wurtzite CdTe (P63mc), (11-20) surface, 9.2 Å film
functional: LDA
calculated minimum direct energy gap: 1.700 eV
lab value: CdTe (P63mc): band gap = 1.47 eV (film, UV-Vis absorption)

Bi2Sb4Se2Te7 (Cm, monoclinic), 2D slab, 2-layer
functional: PBE+D3(BJ)
calculated minimum direct energy gap: 0.466 eV

SnSi2Ge3 (P3m1)
functional: HSE
calculated minimum direct energy gap: 0.540 eV

TeSe5(100) surface (C2, monoclinic), slab thickness = 15.8 Å
functional: GGA-PBEsol
calculated minimum direct energy gap: 0.571 eV

AuYS2 (P3m1)
functional: revPBE
remark: doubtful: the gap is so narrow that the bands may be crossed or inverted
calculated minimum direct energy gap: 0.097 eV

ZnTlGaO4 (R3m)
functional: PBE+D3(BJ)
calculated minimum direct energy gap: 0.434 eV

TiO2(001) surface (Pnma, orthorhombic), slab thickness = 9.0 Å
functional: GGA-PBEsol
calculated minimum direct energy gap: 2.831 eV
lab value: bulk TiO2 (anatase, I41/amd): smallest direct gap = 3.98 eV (experiment quoted from earlier work)

orthorhombic BaF2 (Pnma), (001) surface, 12.0 Å film
functional: GGA-PBE
calculated minimum direct energy gap: 5.945 eV
lab value: bulk BaF2 (fluorite, Fm-3m): smallest direct gap = 11.0 eV (single crystal, Γ15-Γ1 interband transition, above exciton peak, reflection spectra)